Calculated properties

DFT-r2SCAN gives tetragonal Ni₈Te (space group I4/mmm, #139) a lattice constant a of 7.574 Å, a lattice constant c of 3.612 Å, a density of 9.571 g/cm³, a mean distance to the nearest neighbour of 2.449 Å and a shortest distance between two atoms of 2.411 Å. r2SCAN+D3(BJ) gives monoclinic MgCdSn₄O₆ (space group Cm, #8) a lattice constant a of 9.854 Å, a lattice constant b of 5.417 Å and a lattice constant c of 8.270 Å. MS0 predicts that Sn substituting for Sb in Y8Sb3Te4S (space group R-3m) (1 in 6) has a density of states within about 0.4 eV of the Fermi level of 0.398 states/eV per atom. DFT-r2SCAN gives the orthorhombic CoCrAs₂ (100) surface (space group Pmn2₁, #31) (3.5 Å film) a work function of 5.1 eV. vdW-DF-C09 gives Cu substituting for Mg (site 2 of 2) in MgTiSiO5 (space group P1) (1 in 4) a net spin moment of the cell of 1 μB and a largest spin moment on one atom of 0.573 μB. DFT-r2SCAN predicts that tetragonal silver tetraiodomercurate (space group P4̄2m, #111) has a lattice constant a of 6.499 Å and a lattice constant c of 6.371 Å. In experiments on it, a = 6.34, c = 6.34 Å (diffraction). PET-OMat-S (machine-learned potential) predicts that a Cr atom occupying a Nb lattice site in tetragonal TaNbMo₆ (space group P4/mmm, #123) (1 in 4) has a substitution energy of 0.7 eV. DFT-PBEsol predicts that monoclinic WSi₃C₄ (space group Cm, #8) has a calculated band gap of 0.0 eV. PET-OMat-S (machine-learned potential) gives cubic YRhSb (space group F4̄3m, #216) a bulk modulus of 97 GPa. SevenNet-l3i5 (machine-learned potential) predicts that orthorhombic TbZn₃ (space group Pnma, #62) has a volume of 19 Å³ per atom. DFT-HSE06 predicts that the monoclinic Ge₃Te₄ (010) surface (space group C2/m, #12) (9.9 Å film) (remark: doubtful: the cells may differ in a second way, such as a distortion that only some of them made, so their differences needn't come from the stated change) has a work function of 4.9 eV. r2SCAN+SOC predicts that the trigonal PtCu₂ (112̄0) surface (space group P3̄m1, #164) (8.0 Å film) (remark: doubtful: it includes the strain energy of another functional's geometry) has a surface energy of 2.0 J/m². HSE03 predicts that the monoclinic Ba₂Ca₃Ag₂ (110) surface (space group C2/m, #12) (12.6 Å film) has a work function of 2.5 eV. DFT-r2SCAN gives cubic Ti₂Ru₆C (space group Fm3̄m, #225) a volume of 13 Å³ per atom. rVV10 predicts that Se substituting for S in 2H-WS2 (space group P63/mmc) (1 in 16) has a substitution energy of 0.7 eV. optPBE-vdW gives a Zn atom occupying an In lattice site (next to 12 Cu, 3 Hf and 1 In) in monoclinic HfCu₈In₃ (space group Cm, #8) (1 in 9) (remark: doubtful: it includes the strain energy of another functional's geometry) a substitution energy of -0.2 eV.